LaPtAu2 (space group I4/mmm, No. 139) | vdW-DF-C09 | DOS within ~0.2 eV of EF 0.413 states/eV per atom | average electron speed at the Fermi level 5.069 10⁵ m/s
Sc3ZrSn2 (space group P-4m2, No. 115) | MS0 | DOS within ~0.2 eV of EF 0.752 states/eV per atom
MoRuIrO6 (space group P3m1), +1% biaxial strain in the (0001) plane, other dimensions held | GGA-PBEsol | DOS within ~0.2 eV of EF 0.279 states/eV per atom | degree of spin polarisation around EF -1.60 % | maximum local spin moment 1.256 μ_B | elastic strain energy 4.052 meV per atom | average of the two in-plane principal stresses (tension taken as positive) 6.684 GPa
V4ZnC2P (space group P-6m2, No. 187), lattice fixed to that of V4AlC2P | HSE06 | DOS within ~0.2 eV of EF 0.313 states/eV per atom
B27 iron monoboride | PBEsol+SOC | DOS within ~0.2 eV of EF 0.839 states/eV per atom | maximum local spin moment 1.267 μ_B | highest atom-resolved orbital moment mL in absolute value 0.025 μ_B [expt.: ordered moment = 1.1 μB (for Fe, 4 K, magnetisation)]
Sr2PdPtCd6 (space group Amm2, No. 38) | GGA-PBEsol (remark: doubtful) | DOS within ~0.2 eV of EF 0.513 states/eV per atom
Sr4Ag (space group Pm-3m) | GGA-PBEsol (remark: doubtful) | DOS within ~0.2 eV of EF 0.978 states/eV per atom
Hf2VSSe5 (space group P3m1, No. 156) | LDA | DOS within ~0.2 eV of EF 0.272 states/eV per atom | degree of spin polarisation around EF 69.75 % | maximum local spin moment 1.131 μ_B
B4PNSb2 (space group R3m, No. 160) | LDA | DOS within ~0.2 eV of EF 0.119 states/eV per atom
Mn2Co3In (space group Cmmm, No. 65) | HISS | DOS within ~0.2 eV of EF 0.250 states/eV per atom | degree of spin polarisation around EF -2.46 % | maximum local spin moment 4.285 μ_B
TiNiB (space group Cmcm, No. 63) | HSE06 | DOS within ~0.2 eV of EF 0.384 states/eV per atom
Zr2AsP (space group R3m, No. 160) | r²SCAN | DOS within ~0.2 eV of EF 0.179 states/eV per atom | average electron speed at the Fermi level 3.374 10⁵ m/s